First-principles data

Q: What does r2SCAN give for CaSnO3 (Pnma)?
A: The shear modulus is 89 GPa and the Young's modulus is 227 GPa.
Experiment gives CaSnO3 (Pnma) a shear modulus of 89.3 GPa (powder, ultrasonic interferometry).

Task: estimate the r2SCAN+rVV10 result for RbPb2BiSe4 (R3m).
Answer: shear modulus 22 GPa and Young's modulus 56 GPa

Task: estimate the r2SCAN result for WN2 (P6422).
Answer: calculated band gap 1.13 eV

Q: What does r2SCAN give for C6Sn4Ta3Ti6 (#166)?
A: The volume is 14.1 Å³ per atom.